| Crystal | Space group | Theory | Remark | Result | measured |
|---|---|---|---|---|---|
| TaRu₂Al | #123 | GGA-PBE | - | mean magnitude of the group velocity on the Fermi surface 4.469 10⁵ m/s; isotropic shear modulus μ (Hill approximation) 119.6 GPa; isotropic Young's modulus in the Voigt–Reuss–Hill (VRH) scheme 305.7 GPa; elastic tensor component C11 392.6 GPa; elastic tensor component C12 149.4 GPa; elastic tensor component C13 140.8 GPa | - |
| hcp Re | - | r²SCAN | doubtful | mean magnitude of the group velocity on the Fermi surface 5.353 10⁵ m/s | - |
| HfN | P63/mmc | GGA-PBEsol | doubtful | mean magnitude of the group velocity on the Fermi surface 5.044 10⁵ m/s | - |
| L12 Pt₃Cd | - | r2SCAN+rVV10 | doubtful | mean magnitude of the group velocity on the Fermi surface 4.128 10⁵ m/s | - |
| L12-ordered CuAu₃ | - | PBE+D3 | - | mean magnitude of the group velocity on the Fermi surface 9.097 10⁵ m/s | - |
| Bi2TeSe | R-3m | GGA-PBEsol | doubtful | mean magnitude of the group velocity on the Fermi surface 9.713 10⁵ m/s | - |
| B2 MnPd | - | r²SCAN | not the ground state; doubtful | mean magnitude of the group velocity on the Fermi surface 5.513 10⁵ m/s | - |
| delafossite PdCoO₂ | #166 | GGA-PBE | - | mean magnitude of the group velocity on the Fermi surface 5.351 10⁵ m/s | - |
| PtNiCu₂ | #12 | r²SCAN | doubtful | mean magnitude of the group velocity on the Fermi surface 4.657 10⁵ m/s | - |
| MgW | #65 | LDA | doubtful | mean magnitude of the group velocity on the Fermi surface 4.353 10⁵ m/s | - |
| NiAg3 | Pm-3m | GGA-PBEsol | - | mean magnitude of the group velocity on the Fermi surface 4.944 10⁵ m/s | - |
| In₂CO | #160 | GGA-PBE | doubtful | mean magnitude of the group velocity on the Fermi surface 3.618 10⁵ m/s | - |
| InGaNAs | R3m | GGA-PBE | doubtful | mean magnitude of the group velocity on the Fermi surface 3.695 10⁵ m/s | - |
| AgAuSn | I4mm | GGA-PBEsol | doubtful | mean magnitude of the group velocity on the Fermi surface 9.914 10⁵ m/s | - |
| α-Gd | - | GGA-PBEsol | - | mean magnitude of the group velocity on the Fermi surface 2.189 10⁵ m/s; highest spin magnetic moment among all atomic sites 7.009 μ_B | ordered moment = 6.44 μB (single crystal, for Gd, local 4f moment by spin density integration, below saturation at unstated measurement temperature, excludes conduction electron polarization, polarized neutron diffraction) |
| hcp Hf | #194 | WC | doubtful | mean magnitude of the group velocity on the Fermi surface 3.526 10⁵ m/s | - |
| AuCuSnBi | #156 | GGA-PBEsol | doubtful | mean magnitude of the group velocity on the Fermi surface 7.748 10⁵ m/s | - |
| Ag | - | r²SCAN | - | mean magnitude of the group velocity on the Fermi surface 14.52 10⁵ m/s | - |
| CuAl₃ | #166 | LDA | doubtful | mean magnitude of the group velocity on the Fermi surface 10.28 10⁵ m/s | - |
| Au | #229 | LDA | - | mean magnitude of the group velocity on the Fermi surface 14.40 10⁵ m/s | - |
| In | P63/mmc | revPBE | doubtful | mean magnitude of the group velocity on the Fermi surface 9.683 10⁵ m/s | - |
| ScTaRuFe | #99 | RPBE | doubtful | mean magnitude of the group velocity on the Fermi surface 3.341 10⁵ m/s | - |
| TaNbAsP | Imm2 | GGA-PBE | doubtful | mean magnitude of the group velocity on the Fermi surface 3.225 10⁵ m/s | - |
| L21 Co₂FeAl | - | WC | - | mean magnitude of the group velocity on the Fermi surface 6.296 10⁵ m/s; highest spin magnetic moment among all atomic sites 2.693 μ_B | CoFe0.5Al0.5 (Pm-3m): ordered moment = 2.68 μB (film, 10 nm, for Fe, 300 K, XMCD sum rules) |